Calculated properties

rev-vdW-DF2 gives rhombohedral In₄BN₄Sb [R3m, rhombohedral] a density of electronic states g(E) within roughly 0.2 eV on either side of the Fermi level of 0.136 states/eV per atom.
In the lab, Li3N (P6/mmm) shows a volume of 11.36 Å³/atom (diffraction). r²SCAN gives Li3N [P6/mmm] a cell volume per atom of 10.9 Å3/atom.
GGA-PBEsol gives tetragonal Ga₂Te₅ (digallium pentatelluride) [I4/m, tetragonal] (under +1.12% shear between [001] and [100]) (remark: doubtful) a hole effective mass mh* harmonically averaged over directions of 0.286 m₀.
GGA-PBEsol predicts that Mn2CoPb [F-43m] has a calculated VBM–CBM gap of 0.00 eV.
GGA-PBEsol predicts that Y5Cu4Ga [P4/mmm] (-1.2% uniaxial strain along [001]) (remark: doubtful) has an energy difference ΔE with respect to the unstrained lattice of 1.018 meV per atom.
GGA-PBEsol gives orthorhombic MnFeCo₂₀Cu₂ [Amm2, orthorhombic] (remark: doubtful) a cell volume per atom of 10.5 Å3/atom.
GGA-PBEsol gives monoclinic Mg₃Y₂LuN₃O₃ [C2/m, monoclinic] a formation energy of -2.18 eV/atom.
optB88-vdW gives triclinic C₈H₆N₂O₂S₄ [P1̄, triclinic] a formation energy of -0.27 eV/atom.